{"formula": "monoclinic MgPbSn4Se5S", "sg": "Pm", "xc": "MACE-MPA-0 (machine-learned potential)", "formation enthalpy [eV per atom]": -0.6}
{"formula": "Au3In", "sg": "Pmmn", "xc": "r2SCAN+SOC", "calculated band gap [eV]": 0.0}
{"formula": "orthorhombic ordered Cd0.25Hg0.75Te", "sg": "Amm2", "case": "sheared by +5.4% between the [001] and [100] axes", "xc": "PBEsol", "remark": "without LO-TO splitting", "maximum zone-center phonon frequency (no LO-TO splitting) [1/cm]": 146}
{"formula": "Mg2Cd2HgSeTe4", "sg": "Cm", "case": "-3% biaxial strain in the (010) plane, other dimensions held", "xc": "r2SCAN", "calculated band gap [eV]": 1.3}
{"formula": "monoclinic AgAuS", "sg": "P2_1/m", "case": "+2% biaxial strain in (100), no Poisson relaxation", "xc": "rVV10", "strain energy [meV atom⁻¹]": 5.917, "mean in-plane stress σ∥ (positive = tensile) [GPa]": 1.935}
{"formula": "antiperovskite Sr3NSb", "case": "(001) in-plane biaxial strain of -3%", "xc": "HSE12s", "calculated minimum vertical band gap [eV]": 0.698, "expt.": "Sr3NSb (Pm-3m): optical gap = 1.15 eV (at an unstated temperature, by diffuse reflectance, on a powder)"}
{"formula": "SiGeO4", "sg": "I-4m2", "xc": "r2SCAN", "density [g cm⁻³]": 4.830, "avg. NN distance rNN [angstrom]": 1.789, "a-axis lattice constant [angstrom]": 3.593, "unit-cell parameter c [angstrom]": 8.773, "avg. NN distance at the Si site (6 neighbors) [angstrom]": 1.797}
{"formula": "tetragonal AgGa2AsTe2", "sg": "I-4m2", "xc": "PBEsol", "mean atomic volume [Å³/atom]": 27}
{"formula": "SrMgO2", "sg": "P3121", "xc": "r2SCAN+D3(BJ)-ATM", "formation enthalpy [eV per atom]": -2.9}
{"formula": "MgBe2HgTe4", "sg": "P-42m", "xc": "MACE-MPA-0 (machine-learned potential)", "ΘD (elastic) [K]": 213.5}
{"formula": "orthorhombic ordered Ta0.25Nb0.75VAl", "sg": "Pmm2", "xc": "BEEF-vdW", "electronic DOS in a window of about ±0.4 eV centered on the Fermi energy [states/eV per atom]": 0.909, "enthalpy of mixing ΔH_mix from the Imma end members TaVAl and NbVAl [meV atom⁻¹]": 0.846}
{"formula": "rhombohedral CsIrS2", "sg": "R-3m", "xc": "WC", "mean atomic volume [Å³/atom]": 22}
{"formula": "LaPt4Ag", "sg": "F-43m", "xc": "PBEsol", "electronic DOS in a window of about ±0.2 eV centered on the Fermi energy [states/eV per atom]": 0.735, "GH [GPa]": 72.83, "VRH-averaged elastic modulus E [GPa]": 192.6, "C11 [GPa]": 258.1, "C12 [GPa]": 142.3, "C44 [GPa]": 84.90}
{"formula": "cubic ZrN", "case": "ε_[111] = +3%, uniaxial", "xc": "PET-OMAD-S (machine-learned potential)", "mean atomic volume [Å³/atom]": 12, "expt.": "unstrained ZrN (Fm-3m): volume = 11.99 Å³/atom (diffraction)"}
{"formula": "monoclinic Sr2Sc3InO8", "sg": "Cm", "case": "(100) in-plane biaxial strain of +0.75%", "xc": "SevenNet-0 (machine-learned potential)", "remark": "without LO-TO splitting", "maximum zone-center phonon frequency (no LO-TO splitting) [1/cm]": 622}
{"formula": "hexagonal Zr3CuGa5", "sg": "P-62m", "xc": "PET-OMat-S (machine-learned potential)", "mean atomic volume [Å³/atom]": 17}
{"formula": "cubic MoIn4", "sg": "Im-3m", "xc": "r2SCAN", "mean atomic volume [Å³/atom]": 26}
{"formula": "cubic AuAt", "sg": "F-43m", "xc": "HSE06", "bulk modulus B [GPa]": 35}
{"formula": "Ba2Bi2O2Se3", "sg": "C2/m", "xc": "PBEsol", "bulk modulus B [GPa]": 42}
{"formula": "CoIr3Sb4Te4", "sg": "R3", "xc": "SevenNet-0 (machine-learned potential)", "speed of sound (shear waves, polycrystal) [km/s]": 1.813, "ΘD (elastic) [K]": 216.0}
{"formula": "orthorhombic TaAlSi", "sg": "Fdd2", "xc": "r2SCAN", "formation enthalpy [eV per atom]": -0.4}
{"formula": "cubic Mg6ZrO8", "sg": "Fm-3m", "xc": "PBEsol", "bulk modulus B [GPa]": 132}
{"formula": "tetragonal TiPd5Zn", "sg": "P4/mmm", "xc": "PET-OMat-S (machine-learned potential)", "formation enthalpy [eV per atom]": -0.5}
{"formula": "monoclinic Hf6Al3CN2", "sg": "C2/m", "xc": "r2SCAN", "mean atomic volume [Å³/atom]": 16}
{"formula": "orthorhombic Li2H4O2BrI", "sg": "Pmm2", "case": "+1% [001] uniaxial strain, lateral dimensions fixed", "xc": "r2SCAN+D3(BJ)", "strain energy [meV atom⁻¹]": 0.194, "uniaxial normal stress (compression negative) [GPa]": 0.444}
{"formula": "orthorhombic W3NbC4", "sg": "Amm2", "xc": "PET-MAD-S 1.6 (machine-learned potential)", "bulk modulus B [GPa]": 300}
{"formula": "Ba4Pd4Te3Se", "sg": "Imm2", "xc": "HSE06", "calculated band gap [eV]": 0.6}
{"formula": "ZnSnSb2", "sg": "I-42d", "case": "+1.5% biaxial strain in the (110) plane, other dimensions held", "xc": "PBEsol", "strain energy [meV atom⁻¹]": 4.678, "mean in-plane stress σ∥ (positive = tensile) [GPa]": 1.576}
{"formula": "monoclinic Zr4Ti2O3", "sg": "C2/m", "xc": "AM05", "electronic DOS in a window of about ±0.4 eV centered on the Fermi energy [states/eV per atom]": 0.442, "enthalpy of mixing ΔH_mix from the P-3m1 end members Ti2O and Zr2O [meV atom⁻¹]": 57.58}
{"formula": "rhombohedral Lu2NS", "sg": "R3m", "xc": "PBEsol", "bulk modulus B [GPa]": 137}
{"formula": "cubic ordered Ge0.125Si0.875", "sg": "P-43m", "case": "ε_[111] = +2.4%, uniaxial", "xc": "MACE-MPA-0 (machine-learned potential)", "strain energy [meV atom⁻¹]": 5.475, "uniaxial normal stress (compression negative) [GPa]": 3.483}
{"formula": "Cr3Si", "sg": "Pm-3n", "case": "-2% biaxial strain in the (111) plane", "xc": "HSE06", "lowest zone-centre optic mode frequency (negative when imaginary) [1/cm]": 227.7}